DFT results

r²SCAN gives a neutral Re vacancy in Re2C [P63/mmc] (24-atom cell) an average nearest-neighbor outward relaxation at the defect site of 0.022 angstrom and a maximum host-atom displacement of 0.116 angstrom.

PET-MAD-S 1.6 (machine-learned potential) predicts that a (11-20) slab of rhombohedral GaZnPtBa [R3m, rhombohedral] (6.6 Å film) has a surface energy γ of 0.82 J/m².

GGA-PBEsol gives hexagonal barium silicide [P6/mmm, hexagonal] a N(E) within ~0.2 eV of EF of 0.580 states/eV per atom.

GGA-PBEsol gives In2AlSb3 [I-4m2] an a-axis length of 4.530 angstrom and a cell length c of 19.15 angstrom.

GGA-PBE gives orthorhombic InAlSc4N6 [Cmmm, orthorhombic] (remark: doubtful) a directional harmonic mean hole mass ⟨1/mh*⟩⁻¹ of 0.367 m_e.

GGA-PBE gives trigonal ZnHgCdS3 [P3m1, trigonal] (under +2% of biaxial strain in the (0001) plane (on the ordered crystal's own axes)) an a-axis length of 4.170 angstrom and a cell length c of 9.942 angstrom.

rev-vdW-DF2 gives Ga substituting for Ge in GeSb2Se2Te2 [R3m] (1 in 4) a ΔE_sub of -0.07 eV.

Measurements on bulk AgF2 (alpha-AgF2, Pbca) find a band gap of 2.2 eV (ceramic, spectroscopic ellipsometry). DFT-LDA gives a 2D sheet of alpha-argentic fluoride [Pbca, orthorhombic] (4 layers) a theoretical E_gap of 0.00 eV.

r²SCAN+D3(BJ) predicts that a neutral aluminum-on-copper antisite (Al_Cu) (4-fold site) in monoclinic AlIn2Cu3O6 [C2/m, monoclinic] (36-atom cell) has a theoretical largest gap near EF of 0.534 eV and a theoretical highest occupied to lowest unoccupied eigenvalue gap of 0.520 eV.

In experiments on undoped Ta2O5 (phase not stated), the band gap is 3.9 eV. mBJ gives a neutral O vacancy (site 1 of 3) in Ta2O5 [Pbam] (28-atom cell) a theoretical largest gap near EF of 2.900 eV and a theoretical highest occupied to lowest unoccupied eigenvalue gap of 1.125 eV.

GGA-PBE gives oxygen-site nitrogen (N_O) (next to 1 Fe and 2 Nb) in orthorhombic ferric niobate [Cmmm, orthorhombic] (1 in 24) an a-axis length of 6.570 angstrom, a lattice parameter b of 6.779 angstrom, a cell length c of 3.051 angstrom, a mean dopant–neighbour distance over the 3 closest atoms of 1.957 angstrom and a relative change in mean atomic volume of -0.183 %.

GGA-PBEsol gives TiTaGe2Si2 [F222] a minimum optical phonon frequency ω_min at the Γ point (imaginary modes negative) of 110.7 1/cm.

r²SCAN+SOC predicts that a (10-10) slab of hexagonal Zr3C2N [P6322, hexagonal] (4.9 Å film) has a N(E) within ~0.2 eV of EF of 0.528 states/eV per atom.

GGA-PBEsol gives hexagonal PtMg2Si [P63/mmc, hexagonal] a N(E) within ~0.4 eV of EF of 0.213 states/eV per atom.

SCAN predicts that monoclinic SnSi3Ge2C2 [Cm, monoclinic] (remark: doubtful: it includes the strain energy of another functional's geometry) has an enthalpy of formation of 0.45 eV/atom.

GGA-PBE predicts that the (11-20) surface of InGaNAs [R3m] (7.4 Å film) has an ionization energy of 4.59 eV.

GGA-PBEsol predicts that lead-site gallium (Ga_Pb) (next to 3 Se and 3 Te) in trigonal Pb3Se2Te [P-3m1, trigonal] (under -1.5% of biaxial strain in the (0001) plane ({111} on the underlying cubic axes), 16.7% Ga) (remark: doubtful) has a total magnetic moment per cell of 0.469 μ_B and a largest local magnetic moment (spin contribution) of 0.089 μ_B.

HSE predicts that monoclinic Zn2MgCdTe4 [Pm, monoclinic] has a theoretical E_gap of 1.99 eV.

GGA-PBE predicts that monoclinic CdZn3Mg2O6 [Cm, monoclinic] has a directional harmonic mean hole mass ⟨1/mh*⟩⁻¹ of 0.636 m_e.

HSE gives tetragonal InScLi2O4 [I-4m2, tetragonal] a theoretical E_gap of 4.54 eV.

PET-OMat-S (machine-learned potential) predicts that rhombohedral Cd3ZnTe3Se [R3m, rhombohedral] has an average volume per atom of 32.9 A^3/atom.

PET-OMat-S (machine-learned potential) predicts that monoclinic SnGe [C2/m, monoclinic] has an enthalpy of formation of 0.15 eV/atom.

GGA-PBEsol gives a (10-10) slab of trigonal Ni2CoSi6 [P-3m1, trigonal] (9.8 Å film) a vacuum work function of 4.85 eV.

DFT-LDA predicts that a neutral Zr-on-Ni antisite (next to 1 Hf, 4 Sn and 3 Zr) in HfZrNi2Sn2 [R3m] (24-atom cell, from the pure elements) has a formation enthalpy of 6.19 eV.